r2SCAN+U run on triclinic K18Ni10Sn11O40 (potassium nickel tin oxide) (space group P1) finished: volume per atom = 13.4 Å³/atom
r²SCAN run on triclinic Ge2Ir4O3 (space group P-1) finished: volume per atom = 14.7 Å³/atom
r2SCAN+rVV10 run on CsGdO2 (space group P63/mmc) finished: volume per atom = 18.8 Å³/atom
r²SCAN run on rhombohedral AgIn15Sn16O56 (silver indium tin oxide) (space group R-3) finished: volume per atom = 12.2 Å³/atom
r2SCAN+rVV10 run on trigonal BN (space group P3m1) finished: volume per atom = 5.9 Å³/atom; vs experiment: BN (F-43m): volume = 5.91 Å³/atom (diffraction)
r2SCAN+U run on tetragonal BaFeO2 (barium iron oxide) (space group P42/mmc) finished: volume per atom = 15.9 Å³/atom
r²SCAN run on cubic Ba2CaH6 (barium calcium hydride) (space group Fm-3m) finished: volume per atom = 17.1 Å³/atom
r²SCAN run on rhombohedral CoInGa2(BO3)4 (space group R-3) finished: volume per atom = 8.8 Å³/atom